First-principles data

compound	space group	system	expt.	theory	result
(221)-oriented Ga2Cu3Ca surface	Cmmm, orthorhombic	-	-	r2SCAN	surface energy σ 1.2 J/m²
Ga2Sr	P6/mmm, hexagonal	-	-	r2SCAN	line resistivity at 8 nm linewidth and 300 K (square cross-section, r2SCAN with any spin-orbit coupling correction) 39.1 μΩ cm; r2SCAN Drude scattering time τ of electrons at 300 K, including any SOC correction 11.7 fs; electrical resistivity due to phonon scattering at 77 K in the Ziman approximation, using r2SCAN with any correction for spin-orbit interaction 4.95 μΩ cm; bare plasma frequency from the r2SCAN functional, after any correction for spin-orbit effects 3.89 eV; r2SCAN phonon-limited temperature coefficient of resistivity α at 300 K with any correction for spin-orbit coupling 0.354 % per K; ratio of the largest to the smallest principal resistivity 2.44
alpha-SrSiO3	C2/c	-	-	DD-RSH-CAM with spin-orbit coupling	computed band-gap energy 8.9 eV
Mn4O7	P-1, triclinic	-	-	r2SCAN	compression modulus 148 GPa
Lu3Pt4	R-3	-	-	r2SCAN	magnetic moment 0.0 μ_B/atom
Sn2Li2S3	C2/m, monoclinic	-	-	r2SCAN+rVV10	elastic shear modulus 21 GPa; E-modulus 52 GPa
Cu2SiSeS2	Imm2, orthorhombic	-	-	r2SCAN	largest principal value of the r2SCAN BTE lattice thermal conductivity tensor at 300 K 6.16 W/(m·K)
NbCoO4	C2/m, monoclinic	-	-	r2SCAN+U	magnetic moment 0.0 μ_B/atom
cubic TiSrO3	-	-	formation enthalpy = -1671 kJ/mol (298 K, Kubaschewski's thermochemical tables)	r2SCANh	ΔE_f -3.5 eV atom⁻¹
(021)-oriented SnHf3O8 surface	P2, monoclinic	-	-	r2SCAN	surface energy σ 1.6 J/m²
MnTeO4	P2/c, monoclinic	-	-	r2SCAN+U	ΔE_f -1.5 eV atom⁻¹
OsScGe	P-62m, hexagonal	gap: HSE06, wavelength: 365, period: 100, width: 30, height: 200	-	Meep, on r2SCAN	WGP ER (λ = 365 nm) 60.7 dB; optical transmission through the wire-grid polarizer (WGP) at 365 nm 53 %
Zn2CdTe3	Cc, monoclinic	-	-	r2SCAN+rVV10	magnetic moment 0.0 μ_B/atom
Al3AgAs2Te2	C2, monoclinic	-	-	r2SCAN+rVV10	volume 26 Å^3/atom
Ba2ZnO2Cl2	C2/m	-	-	HSEsol	ΔE_f -2.4 eV atom⁻¹
Al2GeS	Pna21	-	-	r2SCAN	magnetic moment 0.0 μ_B/atom